Simulation summary

DFT (PBEsol) run on hexagonal FeGeMn [P6_3/mmc], pressurized to 6 GPa finished: volume = 11 Å³ per atom
DFT (PBEsol) run on orthorhombic BMn2 [Fddd], +3% equibiaxial strain in (100) finished: density of states within about 0.4 eV of the Fermi level = 1.092 states/eV per atom, energy relative to the unstrained cell = 31.07 meV/atom, mean in-plane stress, positive in tension = 18.38 GPa
r2SCAN meta-GGA run on tetragonal BiFeO6Ti2 [I4mm] finished: net moment = 0.5 μB per atom
DFT (PBEsol) run on rhombohedral AlNiO3 [R3c], constrained to the TiNiO3 lattice finished: density of states within about 0.2 eV of the Fermi level = 0.252 states/eV per atom, spin polarisation near the Fermi level = 85.71 %, shear modulus (Hill average) = 76.31 GPa, Young's modulus (Hill average) = 192.0 GPa, elastic constant C11 = 249.6 GPa, elastic constant C12 = 94.21 GPa
revPBE0 run on C5H4N2O3Se2 [P-1], at 3 GPa finished: calculated smallest direct gap = 3.789 eV
EV93 run on monoclinic Fe3Ni3Pd2Pt4 [P2/m] finished: net moment = 1.2 μB per atom
r2SCAN meta-GGA run on SnSi2O6 [C222] finished: energy of formation = -2.5 eV per atom
MACE-MPA-0 (machine-learned potential) run on 1T-PdSe2 finished: volume = 20 Å³ per atom [measured: PdSe2 (Pbca): volume = 21.20 Å³/atom (diffraction)]
r2SCAN meta-GGA run on tetragonal O6PbSn2Sr [I-42m] finished: onset of strong absorption (10 per μm) = 4.096 eV, reflectance at 589 nm = 14.81 %, refractive index at 589 nm = 2.251, extinction coefficient at 589 nm = 0.000, refractive index at 193 nm = 2.070, extinction coefficient at 193 nm = 1.039
HSE06 hybrid DFT run on tetragonal AlKO4Si [I-4], -1.5% equibiaxial strain in (001) finished: strain normal to the (001) plane = 1.293 %
HSE06+D3(BJ) run on hexagonal InTe2 [P6_3/mmc] finished: volume = 29 Å³ per atom
PET-OMat-S (machine-learned potential) run on Y4P3Bi [Cmmm] finished: volume = 25 Å³ per atom
PBEsol+SOC run on tetragonal CuDy2Ga [P4/mmm] (remark: not the ground state) finished: net moment = 2.3 μB per atom
TM run on orthorhombic Ag3SnSr4 [Pmm2], +3% equibiaxial strain in (001) finished: density of states within about 0.2 eV of the Fermi level = 0.743 states/eV per atom
HSEsol run on B2 SnTe, pressurized to 8 GPa finished: calculated band gap = 0.0 eV [measured: SnTe (rock salt) at ambient pressure: band gap = 0.18 eV (300 K, direct)]
PET-OMat-S (machine-learned potential) run on rhombohedral AgCo2Sn4 [R-3m] finished: shear modulus (Hill average) = 32.59 GPa, Young's modulus (Hill average) = 86.16 GPa, elastic constant C11 = 122.5 GPa, elastic constant C12 = 62.55 GPa, elastic constant C13 = 54.24 GPa, elastic constant C33 = 138.2 GPa
DFT (PBEsol) run on rhombohedral Ba6Ni5O15 [R32] finished: volume = 14 Å³ per atom
r2SCAN meta-GGA run on triclinic As2Ga3In3N3P [P1], pressurized to 4.5 GPa finished: calculated band gap = 0.0 eV
r2SCAN meta-GGA run on rhombohedral Cd2S3Se2Sn3 [R-3m] finished: density = 5.782 g/cm³, mean distance to the nearest neighbour = 2.844 Å, lattice constant a = 4.095 Å, lattice constant c = 49.54 Å, mean distance from the Sn site to its 6 nearest neighbours = 2.930 Å
MEAM (force field) run on L12 Pd3Ti, -1% equibiaxial strain in (111) finished: volume = 15 Å³ per atom [measured: unstrained Pd3Ti (Pm-3m): volume = 13.94 Å³/atom (diffraction)]
PET-OMAD-S (machine-learned potential) run on rhombohedral Cu6Ga [R-3m], constrained to the Cu6Pb lattice finished: elastic constant C11 = 148.1 GPa, elastic constant C12 = 67.59 GPa, elastic constant C13 = 42.18 GPa, elastic constant C33 = 33.58 GPa, elastic constant C44 = 22.12 GPa
r2SCAN+D3(BJ) run on 4H-GaSe, shear strain of +3% between the [1-100] and [11-20] directions finished: mean electron mass = 0.36 electron masses [measured: unstrained GaSe (phase not stated): electron mass = 0.5 m_e (in the basal plane, indirect-gap conduction band minimum)]
r2SCAN meta-GGA run on trigonal Fe2MgO9Sr3 [P-3m1], -3% equibiaxial strain in (0001) finished: net moment = 0.0 μB per atom
DFT (PBEsol) run on tetragonal CrMo8 [I4/mmm], +1% equibiaxial strain in (001) finished: density of states within about 0.2 eV of the Fermi level = 0.645 states/eV per atom, energy relative to the unstrained cell = 5.401 meV/atom, mean in-plane stress, positive in tension = 5.536 GPa
DFT (PBEsol) run on cubic Al2Li [Fm-3m] finished: energy of formation = 0.2 eV per atom
r2SCAN+D3(BJ) run on monoclinic O2Sc [C2/m] (remark: doubtful) finished: hole mass (harmonic mean over directions) = 2.507 m_e
r2SCAN+D3(BJ) run on monoclinic S2Se2VZr [C2/m] finished: density = 4.612 g/cm³, mean distance to the nearest neighbour = 2.480 Å, lattice constant a = 13.32 Å, lattice constant b = 3.536 Å, lattice constant c = 6.121 Å, β of the conventional cell = 114.5 °
r2SCAN meta-GGA run on rhombohedral Al5As2P2Sb [R3m] finished: energy of formation = -0.6 eV per atom
HSE06 hybrid DFT run on BaAlBO3F2 [P63/m], at 12 GPa finished: calculated band gap = 9.1 eV [measured: BaAlBO3F2 (P-62c) at ambient pressure: optical gap = 7.52 eV (UV absorption edge)]
HSE06+BSE run on orthorhombic O8PSc2V [Amm2] finished: binding energy of the lowest direct exciton = 1.141 eV, energy of the lowest bright exciton = 3.577 eV, refractive index at 589 nm with excitons = 2.043
DFT (PBEsol) run on tetragonal NO2PbSb [P4/mmm] finished: volume = 13 Å³ per atom
DFT-LDA run on monoclinic C3Ge2Sn3 [Pm], +0.75% axial strain in the [100] direction finished: calculated band gap = 0.0 eV